Task: estimate the DFT (PBEsol) result for the point defect V(O)[0] (site 1 of 3) in Ba3Si6N4O9 in P3, No. 143 (44 atoms per supercell).
Answer: mean radial shift ⟨Δr⟩ of the defect's first neighbours (negative if inward) -0.196 Å and maximum host-atom displacement 0.340 Å

Task: estimate the PET-OMat-S (machine-learned potential) result for the (100) face of MoPtNi in Imm2, No. 44 (6.7 Å thick film).
Answer: E_surf 2.51 J/m²

Q: What does DFT (PBEsol) give for ordered Ge0.5Sn0.5O2 in Cmmm, No. 65?
A: The formation energy is -1.68 eV per atom.

Task: estimate the LDA+SOC result for C15 CaAl2.
Answer: density of states within about 0.4 eV of the Fermi energy 0.503 states/eV per atom

Task: estimate the DFT-LDA result for the (010) face of GaAl2P2As in Imm2, No. 44 (7.8 Å thick film) (remark: doubtful: it includes the strain energy of another functional's geometry).
Answer: E_surf 0.98 J/m²

Experimentally, PdAu3 (alloy, Fm-3m) has a formation enthalpy of -32 kJ/mol (298 K, direct reaction calorimetry).
Task: estimate the DFT (PBE) result for PdAu3 in C2/m, No. 12.
Answer: formation energy -0.07 eV per atom

Q: What does DFT-LDA give for a sheet of SnCuO2 in P4mm (4 layers) (remark: doubtful)?
A: The density of states within about 0.2 eV of the Fermi energy is 0.370 states/eV per atom.

Q: What does DFT (r2SCAN) give for the point defect Sn(In) (site 2 of 3) in a sheet of ordered Al0.25In0.75Se (1 in every 9 substituted) (remark: doubtful)?
A: The conduction band minimum below the vacuum level is 4.37 eV.

Task: estimate the DFT (PBE) result for the (10-10) surface of MnCoS2 in P-3m1 (8.5 Å film) (remark: doubtful: it includes the strain energy of another functional's geometry).
Answer: E_surf 0.55 J/m²

Q: What does DFT (PBEsol) give for the (11-20) face of bismuth antimonide in R3m, No. 160 (6.6 Å thick film)?
A: The ionization potential is 4.37 eV.

Task: estimate the DFT (PBE) result for the point defect Mg(Si) (next to 2 Ge and 2 Si) in GeSi5 in Imm2, No. 44 (1 in every 25 substituted).
Answer: ΔE_sub 1.99 eV

Q: What does HSE06@PBE give for ordered Sn0.5Si0.5O2 in C222_1, No. 20?
A: The theoretical largest Eg near the Fermi energy is 4.729 eV and the theoretical energy separation between the highest filled and lowest empty states is 4.729 eV.